Ta substituting for Nb (next to 3 Hf, 3 Mo and 6 Nb) in Hf3Nb2Mo3C4 [P3m1] (16.7% Ta) was studied in PBEsol, where its density of states within about 0.4 eV of the Fermi level equals 0.693 states/eV per atom.
Within mBEEF, tetragonal OsRuTa6 [P4/mmm] is found to have a density of states within about 0.4 eV of the Fermi level of 0.530 states/eV per atom.
La2PtAuGe4 [P-1] was studied in r²SCAN, where its volume equals 21.7 Å³/atom.
tetragonal CGeMn3 [I4/mcm] was studied in PBEsol (remark: doubtful), where its volume equals 10.6 Å³/atom. When CGeMn3 (I4/mcm) is measured, the volume is 11.68 Å³/atom (diffraction).
A neutral Ti vacancy in TiNbSi4 [C2/m] (36-atom cell) was studied in r²SCAN, where its density of states within about 0.4 eV of the Fermi level equals 0.301 states/eV per atom.
hexagonal CuInLa [P-62m] was studied in MACE-MPA-0 (machine-learned potential), where its elastic constant C44 equals 39.95 GPa, its Poisson's ratio (Hill average) equals 0.288, its longitudinal speed of sound in a polycrystal equals 3.503 km/s, its transverse speed of sound in a polycrystal equals 1.913 km/s and its elastic Debye temperature equals 220.7 K.
monoclinic In5Rh2 [C2/m] was studied in r²SCAN, where its formation energy equals -0.35 eV/atom.
orthorhombic Al2CuNiRh2 [Fmm2] was studied in SevenNet-l3i5 (machine-learned potential) (remark: doubtful), where its energy of mixing from RhCuAl and RhNiAl in the Fmmm structure equals 10.86 meV/atom.